Simulation summary

Q: What does r²SCAN give for La4Fe2Zn2BC (space group I4/mmm, no. 139)?
A: The density of states within about 0.2 eV of the Fermi energy is 0.722 states/eV per atom, the spin polarization near the Fermi level is -8.56 % and the maximum spin magnetic moment on a single atom is 2.405 μ_B.

Task: estimate the HSE06 result for PtCu4 intermetallic (space group I4/m, no. 87).
Answer: density of states within about 0.2 eV of the Fermi energy 0.237 states/eV per atom

Task: estimate the r²SCAN result for the francium nickel hydride FrNiH (space group Cmcm, no. 63) (at the lattice parameters of FrPdH).
Answer: density of states within about 0.2 eV of the Fermi energy 0.506 states/eV per atom

Q: What does HSE06 give for HfRuRhGa intermetallic (space group F-43m, no. 216)?
A: The density of states within about 0.2 eV of the Fermi energy is 0.049 states/eV per atom, the Voigt–Reuss–Hill shear modulus is 118.3 GPa, the aggregate Young's modulus Y (VRH) is 300.7 GPa, the C11 is 373.8 GPa, the C12 is 141.0 GPa and the C44 is 119.6 GPa.

Q: What does LDA give for Si7C (space group Pm) (on the lattice of Ge7C)?
A: The density of states within about 0.2 eV of the Fermi energy is 0.062 states/eV per atom.

Q: What does mBEEF give for Ti3Pt (space group Pm-3n) (at 3 GPa)?
A: The density of states within about 0.2 eV of the Fermi energy is 1.157 states/eV per atom.

Task: estimate the HSEsol result for the tin germanide SnGe (space group P63mc, no. 186) (uniaxial [0001] strain of +0.5%).
Answer: density of states within about 0.2 eV of the Fermi energy 0.009 states/eV per atom

Task: estimate the HSE03 result for W2MoGeC4 (space group P3m1, no. 156) ((11-20)-plane biaxial strain: -1%).
Answer: density of states within about 0.2 eV of the Fermi energy 0.368 states/eV per atom, strain energy Es 2.714 meV atom⁻¹ and average in-plane stress (σxx + σyy)/2 (tensile > 0) -3.749 GPa

Task: estimate the LDA result for Mg3ZrIr4 intermetallic (space group P4/mmm, no. 123).
Answer: density of states within about 0.2 eV of the Fermi energy 0.364 states/eV per atom

Task: estimate the vdW-DF-C09 result for the zirconium vanadium sulfide ZrVS4 (space group P2/m, no. 10).
Answer: density of states within about 0.2 eV of the Fermi energy 0.528 states/eV per atom, spin polarization near the Fermi level 72.51 % and maximum spin magnetic moment on a single atom 1.001 μ_B

Q: What does PBEsol give for CGe6Si (space group P3m1)?
A: The density of states within about 0.2 eV of the Fermi energy is 0.127 states/eV per atom.

Task: estimate the LDA result for BaMgPt2Zn intermetallic (space group I-4m2, no. 119).
Answer: density of states within about 0.2 eV of the Fermi energy 0.349 states/eV per atom

Task: estimate the LAK result for Ir5GaAl4 intermetallic (space group P4/mmm, no. 123).
Answer: density of states within about 0.2 eV of the Fermi energy 0.274 states/eV per atom

Task: estimate the r²SCAN result for the gold mercury lead telluride Au2HgPbTe4 (space group I-42m, no. 121).
Answer: density of states within about 0.2 eV of the Fermi energy 0.349 states/eV per atom

Q: What does PBEsol give for CoNiZnSi (space group F-43m)?
A: The density of states within about 0.2 eV of the Fermi energy is 0.749 states/eV per atom, the mean carrier speed at the Fermi energy is 3.685 10⁵ m/s, the spin polarization near the Fermi level is -12.81 % and the maximum spin magnetic moment on a single atom is 0.233 μ_B.

Task: estimate the LAK result for LaCoZn intermetallic (space group P-6m2, no. 187) (remark: doubtful: a missing or small moment may come from starting with too little spin, or none).
Answer: density of states within about 0.2 eV of the Fermi energy 0.901 states/eV per atom and mean carrier speed at the Fermi energy 2.772 10⁵ m/s

Task: estimate the HISS result for the niobium cobalt silicide NbCoSi (space group P-62m, no. 189) (remark: doubtful: the average over energy may be far from the value at the Fermi level itself, and can even change the other way).
Answer: density of states within about 0.2 eV of the Fermi energy 0.337 states/eV per atom

Task: estimate the HSE06 result for Ir2AlGa (space group Fm-3m).
Answer: density of states within about 0.2 eV of the Fermi energy 0.178 states/eV per atom and mean carrier speed at the Fermi energy 5.830 10⁵ m/s

Task: estimate the MS-PBEl result for Mo5W3 (space group Cmmm).
Answer: density of states within about 0.2 eV of the Fermi energy 0.470 states/eV per atom

Q: What does LDA give for NbMoRuPt intermetallic (space group Pmmm, no. 47)?
A: The density of states within about 0.2 eV of the Fermi energy is 0.759 states/eV per atom and the mean carrier speed at the Fermi energy is 5.650 10⁵ m/s.

Task: estimate the PBEsol result for RhCu7 intermetallic (space group Fm-3m, no. 225).
Answer: density of states within about 0.2 eV of the Fermi energy 0.474 states/eV per atom, Voigt–Reuss–Hill shear modulus 58.84 GPa, aggregate Young's modulus Y (VRH) 159.4 GPa, C11 221.9 GPa, C12 162.2 GPa and C44 92.49 GPa

Task: estimate the PBEsol result for PtPd2 intermetallic (space group P-3m1, no. 164) ((0001)-plane biaxial strain: +1%).
Answer: density of states within about 0.2 eV of the Fermi energy 1.942 states/eV per atom, mean carrier speed at the Fermi energy 3.052 10⁵ m/s, strain energy Es 3.110 meV atom⁻¹ and average in-plane stress (σxx + σyy)/2 (tensile > 0) 3.382 GPa

Task: estimate the vdW-DF-cx result for Zr3Cu2AuAl3 (space group P-62m).
Answer: density of states within about 0.2 eV of the Fermi energy 0.380 states/eV per atom

Q: What does rSCAN give for scandium monoselenide (ScSe) (space group P-6m2, no. 187)?
A: The density of states within about 0.2 eV of the Fermi energy is 1.381 states/eV per atom, the mean carrier speed at the Fermi energy is 2.287 10⁵ m/s and the E − E(P63/mmc) is 120.9 meV atom⁻¹.

Task: estimate the vdW-DF-C09 result for W3V intermetallic (space group Cmcm, no. 63).
Answer: density of states within about 0.2 eV of the Fermi energy 0.400 states/eV per atom

Q: What does PBEsol give for Ta2Mn2Ir3Rh intermetallic (space group Fmmm, no. 69) (remark: doubtful: it relaxed to a cell whose proportions differ from the given one's by over 8%)?
A: The density of states within about 0.2 eV of the Fermi energy is 0.732 states/eV per atom, the spin polarization near the Fermi level is -37.08 % and the maximum spin magnetic moment on a single atom is 2.140 μ_B.

Q: What does r²SCAN+SOC give for Ta2Nb2Pt intermetallic (space group Cm, no. 8) (uniaxial [010] strain of +1.2%)?
A: The density of states within about 0.2 eV of the Fermi energy is 0.752 states/eV per atom.

Task: estimate the PBEsol result for Ir2Cu2Ni intermetallic (space group R-3m, no. 166).
Answer: density of states within about 0.2 eV of the Fermi energy 0.919 states/eV per atom and maximum spin magnetic moment on a single atom 0.068 μ_B

Q: What does WC give for L12 Ni3Co?
A: The density of states within about 0.2 eV of the Fermi energy is 1.539 states/eV per atom, the mean carrier speed at the Fermi energy is 2.308 10⁵ m/s, the spin polarization near the Fermi level is -79.85 % and the maximum spin magnetic moment on a single atom is 1.720 μ_B.
When Ni3Co (alloy, Fm-3m) is measured, the ordered moment is 1.9 μB (for Co, neutron diffuse scattering).

Task: estimate the MS-PBEl result for Nb2Cu (space group P4/nmm).
Answer: density of states within about 0.2 eV of the Fermi energy 0.755 states/eV per atom

Task: estimate the SCAN result for WMoSi2C4 (space group P3m1, no. 156) (uniaxial [0001] strain of -1%).
Answer: density of states within about 0.2 eV of the Fermi energy 0.370 states/eV per atom

Task: estimate the LDA result for MgCuZnCdSe4 (space group I-4, no. 82) (at p = 6 GPa).
Answer: density of states within about 0.2 eV of the Fermi energy 0.508 states/eV per atom